## sulvanite-type Cu3TaS4 (P-43m), Br substituting for S, 1 in 16
DFT-PBEsol results
maximum site-projected spin moment: 0.350 μ_B

## brucite MgH2O2, freestanding sheet, 5-layer slab
r2SCAN+D4 results
CBM depth below vacuum: 0.58 eV

## Zr2CN (C2/m)
DFT-PBE results
formation energy: -1.39 eV per atom

## Si3Ge (P-4m2)
PET-OMat-S (machine-learned potential) results
incompressibility: 80 GPa

## GeIn3SbSe7 (P3m1), neutral Se vacancy (site 4 of 7), simulation box of 36 atoms
rVV10 results
mean outward relaxation of the nearest neighbours around the defect: 0.241 Å
maximum change in position of a host atom: 0.244 Å

## GeSiO4 (P21/c), (010) slab, 4.4 Å slab
revPBE+D3 results
ionization energy: 8.33 eV

## CdAlInTe4 (I-4)
DFT-PBE results
polycrystalline transverse sound velocity: 1.655 km s⁻¹
Debye temperature from elastic constants: 166.8 K

## A15 Nb3Sb
DFT-r2SCAN results
formation energy: -0.37 eV per atom

## Hf2ZrSeS5, neutral Se-on-S antisite defect (site 2 of 3) in a sheet, 36-atom simulation cell, with respect to the elemental phases
DFT-PBE results
remark: doubtful: it includes the strain energy of another functional's geometry
defect formation enthalpy ΔH_f: 0.39 eV

## SnSSe (C2/m), sheet, 2 layers
DFT-PBEsol results
computed lowest direct band-gap energy E_dir: 0.796 eV

## GaAlO3 (R-3), neutral O vacancy, simulation box of 40 atoms
DFT-PBEsol results
computed width of the largest electronic gap close to E_F: 3.123 eV
computed occupied-unoccupied gap: 3.123 eV
expt.: GaAlO3 (alloy, R-3c): band gap = 6.45 eV (film, XPS energy-loss onset)

## HfTiN2 (Pmmn), (010) surface, 6.6 Å film
DFT-r2SCAN results
E_surf: 1.58 J/m²

## PdZnAl4 (I222), neutral Pd vacancy, under -1.2% of biaxial strain in the (100) plane, 24-atom cell
DFT-PBE results
average DOS within approximately ±0.4 eV of the Fermi level: 0.358 states/eV per atom

## Ga2Al2N3As (P3m1), neutral Al-on-As antisite defect, simulation box of 32 atoms
DFT-PBEsol results
average DOS within approximately ±0.4 eV of the Fermi level: 0.153 states/eV per atom

## Ba3PbTi4O12 (I4mm)
PBE0 results
remark: doubtful: it includes the strain energy of another functional's geometry
mixing enthalpy with respect to P4mm PbTiO3 and P4mm BaTiO3: 2.711 meV atom⁻¹

## Te, (0001) film, about 12 Å thick
DFT-PBEsol results
CBM depth below vacuum: 5.07 eV